Computed values

Q: What does PBEsol give for ST12 silicon?
A: The volume is 17.9 Å3/atom.
Measurements on Si (Fd-3m) find a volume of 20.02 Å³/atom (diffraction).

Task: estimate the r²SCAN result for orthorhombic Ni5Ag3 (Fmmm) (uniaxial strain ε = -1.2% along [100]).
Answer: volume 13.0 Å3/atom

Task: estimate the PET-OMat-S (machine-learned potential) result for trigonal TaOsAgO6 (P312) (ε_biax = -2% in the (0001) plane).
Answer: volume 13.0 Å3/atom

Q: What does PET-MAD-S 1.6+D3(BJ) (machine-learned potential) give for rhombohedral Te2Se (R3m) (pressure: 1.5 GPa)?
A: The volume is 29.3 Å3/atom.

Q: What does r²SCAN give for cubic Ti2CrRu (Fm-3m)?
A: The volume is 14.6 Å3/atom.

Q: What does r²SCAN give for monoclinic Sc2Zr2Se3S3 (Pm)?
A: The volume is 23.2 Å3/atom.

Q: What does PBEsol give for Pt5ZnP (P4/mmm) (at 10 GPa)?
A: The volume is 14.2 Å3/atom.

Q: What does LDA give for stannite Cu2HgGeS4 (I-42m) (ε_biax = -2% in the (100) plane)?
A: The volume is 18.6 Å3/atom.
As measured, unstrained Cu2HgGeS4 (I-42m) has a volume of 19.84 Å³/atom (diffraction).